| Formula | Symmetry | System | Method | Calculated band gap [eV] | experiment |
|---|---|---|---|---|---|
| Ti₂SSe₂Te | P3m1 | - | HSEsol | 0.00 | - |
| Ti₃HfC₃N | Amm2 | - | DFT-PBEsol | 0.00 | - |
| GeO2 | C2/c | - | PBEsol+D3(BJ) | 3.08 | GeO2 (rutile, P42/mnm): band gap 4.6 eV (single crystal, spectroscopic ellipsometry) |
| Ca₁₀MgCd | I4/mmm | - | HSEsol | 0.00 | - |
| wurtzite MgTe | - | [11-20] axis strained uniaxially by -3% | DD-PBE0 | 3.57 | unstrained MgTe (β, wurtzite, P63mc): band gap 3.49 eV (direct) |
| Ag₂Se | Cmcm | constrained to the Ag₂S lattice | GW (G0W0@r2SCAN) | 1.37 | unstrained Ag2Se (β): band gap 0.07 eV |
| Zn₂Cd₄SeTe₅ | P3m1 | - | DFT-HSE06 | 1.35 | - |
| Hg6S3SeTe2 | P3m1 | - | DFT (LDA) | 0.00 | - |